| formula | symmetry | system | functional | remark | volume per atom [Å³/atom] | measured |
|---|---|---|---|---|---|---|
| rhombohedral Au$_5$Sb | R32 | -1.6% biaxial strain in the (0001) plane | PET-OMat-S (machine-learned potential) | - | 19.0 | - |
| monoclinic SnSi$_2$O$_6$ | C2 | -2.4% biaxial strain in the (001) plane | SevenNet-0+D3(BJ) (machine-learned potential) | - | 13.6 | - |
| Mn3GaN | P4/mmm | +1.5% biaxial strain in the (001) plane | DFT-PBEsol | not the ground state | 10.7 | unstrained Mn3GaN (Pm-3m): volume 11.85 Å³/atom (diffraction) |
| monoclinic YSc$_4$N$_5$ | C2/m | -1.5% biaxial strain in the (010) plane | PET-OMAD-S (machine-learned potential) | - | 11.5 | - |
| rhombohedral PbCaTi$_2$O$_6$ | R3m | -3% biaxial strain in the (0001) plane | revPBE | - | 12.2 | - |
| orthorhombic Au$_4$AgIn$_2$Sn | Pmm2 | -0.75% uniaxial strain along [100] | DFT-r2SCAN | - | 20.7 | - |
| trigonal Sn$_5$SiGe$_6$ | P3m1 | - | SevenNet-0+D3(BJ) (machine-learned potential) | - | 27.4 | - |
| YScAl2O6 | Imm2 | - | SevenNet-l3i5 (machine-learned potential) | - | 10.1 | - |
| YGa3 | Pm-3m | - | DFT (LDA) | - | 18.1 | - |
| rhombohedral TiTa$_2$NbCo$_8$ | R3m | -0.8% uniaxial strain along [0001] | MACE-MPA-0 (machine-learned potential) | - | 12.7 | - |
| tetragonal NbP | I4$_1$md | -0.75% biaxial strain in the (100) plane | PET-MAD-S 1.6 (machine-learned potential) | - | 15.8 | - |
| triclinic Ca$_4$HfN$_4$ | P$\bar{1}$ | -1% biaxial strain in the (100) plane | DFT-PBEsol | - | 16.3 | - |
| monoclinic Ni$_2$Cu$_3$Al$_3$ | C2/m | +1.5% biaxial strain in the (010) plane | EAM (force field) | - | 13.7 | - |
| rhombohedral In$_6$AlP$_3$Sb$_4$ | R3m | - | DFT-PBE | - | 31.1 | - |
| 2H-WS$_2$ | - | - | optB88-vdW | - | 18.4 | volume 17.68 Å³/atom (diffraction) |
| rubidium-intercalated graphite (RbC$_8$) | - | - | DFT-r2SCAN | - | 13.3 | - |
| trigonal CdPbTe$_2$ | P3m1 | - | DFT-PBE | - | 41.9 | - |
| cubic ZrTaC$_2$ | Fd$\bar{3}$m | - | PW91 | - | 12.1 | - |
| rhombohedral Sb$_2$Te$_3$ | R$\bar{3}$m | - | PET-MAD-S 1.6+D3(BJ) (machine-learned potential) | - | 32.9 | volume 31.97 Å³/atom (302 K, diffraction) |
| hexagonal LaLuO$_3$ | P6$_3$/mmc | at 4 GPa | PET-MAD-S 1.6 (machine-learned potential) | - | 15.5 | - |
| orthorhombic WMo$_2$Si$_6$ | C222 | +3% biaxial strain in the (010) plane | DFT-PBEsol | - | 13.9 | - |
| tetragonal ordered Hg$_{0.25}$Zn$_{0.75}$S | P$\bar{4}$m2 | +2.4% biaxial strain in the (001) plane | DFT-r2SCAN | - | 21.4 | - |
| hcp Cu | - | - | DFT-r2SCAN | - | 11.5 | Cu (Fm-3m): volume 11.60 Å³/atom (diffraction) |
| monoclinic ordered MgS$_{0.25}$Se$_{0.75}$ | Pm | -3.6% uniaxial strain along [001] | DFT-PBEsol | - | 24.9 | - |